| Formula | Symmetry | System | Theory | Remark | Result | measured |
|---|---|---|---|---|---|---|
| FeIr2Pt | - | (100) thin film, thickness ≈ 8 Å, Mn substituted for the outermost Fe | DFT (PBEsol) | - | electronic density of states near the Fermi level (within about 0.2 eV) 1.013 states/eV per atom; spin polarization around the Fermi energy 6.24 %; largest single-site spin moment (m_max) 3.777 Bohr magnetons | - |
| rhombohedral BaPdCuSi | R3m, No. 160 | (11-20) surface, 6.3 Å thick film | DFT (PBEsol) | - | work function 2.99 eV | - |
| tetragonal MgCu2Zn4 | I4/mmm, No. 139 | Ga at the Mg position (GaMg), 1 out of 4 | r2SCAN meta-GGA | - | electronic density of states near the Fermi level (within about 0.4 eV) 0.297 states/eV per atom | - |
| hexagonal HfZr2TaN4 | P-6m2, No. 187 | neutral Hf antisite on the Ta site (HfTa), 32-atom simulation cell, with respect to the elemental phases | HSE06 hybrid DFT | doubtful: it includes the strain energy of another functional's geometry | formation energy -1.32 eV | - |
| trigonal LiSrZnF6 | P312, No. 149 | (11-20) surface, 5.1 Å thick film | HSE06 hybrid DFT | - | work function 9.53 eV | - |
| rhombohedral Mo3Si5C8 | R3m, No. 160 | - | HSE12 | - | electronic density of states near the Fermi level (within about 0.4 eV) 0.193 states/eV per atom | - |
| MgTi | P4/nmm | (101) surface, 16.4 Å film | HSE06 hybrid DFT | doubtful: it includes the strain energy of another functional's geometry | specific surface energy 1.43 J m-2 | - |
| tetragonal LaMnRuP2 | I-4m2, No. 119 | neutral La vacancy (VLa), 25-atom simulation cell, with respect to the elemental phases | DFT (PBEsol) | - | formation energy 4.22 eV | - |
| TiMo5Al2 | P-4m2 | neutral Ti-on-Al antisite, 32-atom cell, from the pure elements | DFT (PBEsol) | - | formation energy 0.65 eV | - |
| tetragonal BaPd2Sn2 | P4/nmm, No. 129 | - | r2SCAN+D3(BJ)-ATM | - | volume 24.2 Å³/atom | - |
| Sc2In3AlN6 | Pmm2 | P substituting for N (site 4 of 6), 1 in 12 | r2SCAN+D3(BJ)-ATM | - | substitution energy 2.93 eV | - |
| HfW2TiO8 | Immm | - | HSE06 hybrid DFT | - | calculated band gap 0.00 eV | - |
| tetragonal UOSe | P4/nmm, No. 129 | Cl at the Se position (ClSe), 25% Cl substitution | HSE06 hybrid DFT | - | total magnetic moment per cell 8.899 Bohr magnetons; largest single-site spin moment (m_max) 2.289 Bohr magnetons | - |
| Ba3In2O6 | I4/mmm | - | PBE0 | - | calculated maximum gap around the Fermi energy 2.853 eV; calculated electronic gap between occupied and empty levels 2.853 eV | band gap = 2.8 eV (tetragonal, powder) |
| orthorhombic LaCo2AsN | Cmcm, No. 63 | (100) surface, 3.7 Å thick film | WC | - | electronic density of states near the Fermi level (within about 0.2 eV) 0.809 states/eV per atom; spin polarization around the Fermi energy -40.75 %; largest single-site spin moment (m_max) 0.666 Bohr magnetons | - |
| tetragonal In6GaBi | P4/mmm, No. 123 | Mg at the In position (MgIn) (next to 4 Ga and 8 In), 1 out of 24 | r2SCAN meta-GGA | - | electronic density of states near the Fermi level (within about 0.4 eV) 0.417 states/eV per atom | - |
| monoclinic SrHf29Si18 | Cm, No. 8 | - | DFT (PBEsol) | - | electronic density of states near the Fermi level (within about 0.4 eV) 0.493 states/eV per atom | - |
| tetragonal Ti4TaRu5 | P4/mmm, No. 123 | - | r2SCAN meta-GGA | - | calculated band gap 0.00 eV | - |
| rhombohedral La6IrCoPt2 | R3, No. 146 | neutral Pt interstitial (Pt_i), 30-atom simulation cell, with respect to the elemental phases | optB88-vdW | doubtful: it includes the strain energy of another functional's geometry | formation energy -2.04 eV | - |
| TiTa2AlC2 | P63/mmc | neutral Ta vacancy, 48-atom cell | HSE06 hybrid DFT | - | electronic density of states near the Fermi level (within about 0.4 eV) 0.236 states/eV per atom | - |
| orthorhombic W2Pd3Pt3 | C222, No. 21 | - | MACE-MPA-0 (machine-learned potential) | - | volume 15.3 Å³/atom | - |
| tetragonal LaIr2GaGe | P4/nmm, No. 129 | - | HSE06 hybrid DFT | - | electronic density of states near the Fermi level (within about 0.2 eV) 0.475 states/eV per atom | - |
| hexagonal Ti3Nb3Ge2Si | P-62m, No. 189 | (10-10) surface, 5.9 Å thick film | PET-OMAD-S (machine-learned potential) | - | specific surface energy 2.32 J m-2 | - |
| triclinic AgSeO3 | P-1, No. 2 | isolated sheet, number of layers: 1 | HSE12s | doubtful: this k-mesh is coarse for a metal | ionization energy 7.43 eV | - |
| La3Ga3Al8 | Immm | - | r2SCAN meta-GGA | - | electronic density of states near the Fermi level (within about 0.4 eV) 0.318 states/eV per atom | - |
| rhombohedral LaNiO3 | - | vanadium at the La position, 1 out of 8 | DFT-LDA | doubtful | electronic density of states near the Fermi level (within about 0.4 eV) 0.434 states/eV per atom; total magnetic moment per cell 0.000 Bohr magnetons; largest single-site spin moment (m_max) 0.000 Bohr magnetons | - |
| orthorhombic Sr2PtZn | Amm2, No. 38 | - | r2SCAN meta-GGA | - | calculated band gap 0.00 eV | - |
| orthorhombic TiCu4 | Pnma, No. 62 | (100) surface, 8.9 Å thick film | vdW-DF3-opt1 | - | work function 4.52 eV | - |
| rhombohedral ZnCd3STe3 | R3m, No. 160 | - | mTASK | - | hole effective mass (harmonic mean over directions) 0.354 m_0 | - |
| AgIn3Sb2Te2 | P-4m2 | - | SevenNet-l3i5 (machine-learned potential) | - | G_VRH 11.27 GPa; VRH Young's modulus 30.65 GPa; elastic tensor component C11 56.05 GPa; elastic tensor component C12 23.88 GPa; elastic tensor component C13 30.90 GPa; elastic tensor component C33 46.17 GPa | - |
| cubic Cs2NaTlF6 | Fm-3m, No. 225 | neutral Na interstitial (Na_i), 40-atom simulation cell | HSE06 hybrid DFT | doubtful | calculated maximum gap around the Fermi energy 4.571 eV; total magnetic moment per cell 1 Bohr magnetons; largest single-site spin moment (m_max) 0.201 Bohr magnetons | - |
| orthorhombic CaAuIn2 | Cmcm, No. 63 | (110) surface, 8.4 Å thick film | r2SCAN meta-GGA | - | work function 3.09 eV | - |